Fe7Ir3PdNi3 [P4mm] by PET-OMat-S (machine-learned potential) => single-crystal elastic constant C44 138.2 GPa, Hill-averaged Poisson ratio 0.260, polycrystalline longitudinal sound velocity 5.252 km/s, polycrystalline shear wave velocity 2.993 km/s, θD from the mean sound velocity 429.3 K
NiCaSi2 [Cmcm, no. 63] by TM => volume 16 A^3/atom
Sc8Si [I4/mmm, no. 139], constrained to the Hf8Si lattice by r²SCAN => single-crystal elastic constant C33 98.20 GPa, single-crystal elastic constant C44 45.05 GPa, Hill-averaged Poisson ratio 0.330, polycrystalline longitudinal sound velocity 5.962 km/s, polycrystalline shear wave velocity 3.001 km/s, θD from the mean sound velocity 363.7 K
InTlF6 [P-3] by r²SCAN (remark: doubtful: it relaxed to a cell whose proportions differ from the given one's by over 8%) => ΔEf -2.4 eV/atom
MnV5Si2 [P-4m2, no. 115] by r²SCAN => volume 12 A^3/atom
UWB4 [Cmmm], +1% biaxial strain in the (001) plane by HSE06 (remark: doubtful) => volume 11 A^3/atom
GeBr4 [C2/c], at 8 GPa by GW (G0W0@HSE06) => calculated minimum direct band gap 5.137 eV
Fe3Ni5 [R-3m], +1.6% biaxial strain in the (0001) plane by PBEsol+DMFT => calculated E_gap 0.0 eV
bismuth [Pnma, no. 62], at a pressure of 2 GPa by LDA => volume 31 A^3/atom [experiment: Bi (R-3m) at ambient pressure: volume 35.07 Å³/atom (78 K, diffraction)]
Bi2S2Te [I4/mmm, no. 139] by r2SCAN+D4 => reflectance at 589 nm 54.79 %, n(589 nm) 5.314, extinction coefficient κ (λ = 589 nm) 2.675, n(193 nm) 1.260, extinction coefficient κ (λ = 193 nm) 1.766
RuScC2 [P4/nmm, no. 129] by mBEEF => DOS near EF (about ±0.2 eV) 0.519 states/eV per atom
MnSTe [F-43m, no. 216] by vdW-DF-cx (remark: without LO-TO splitting) => highest Γ-point phonon frequency 480 1/cm
Cu4La4O4SSe3 [P4mm, no. 99] by PBEsol => electron effective mass 0.56 m0
Ni2HfSi2 [I4/mmm, no. 139], uniaxial strain ∥ [100]: -0.75% by HSE06 => calculated E_gap 0.0 eV
Pd4MoW [P4/mmm, no. 123], [001], [110] shear strain component = +3% by MVS => DOS near EF (about ±0.2 eV) 0.719 states/eV per atom
Nb2Ta2SiC2 [R3m, no. 160], R3m site ordering, fraction of unlike pairs = 14% by mTASK => calculated E_gap 0.0 eV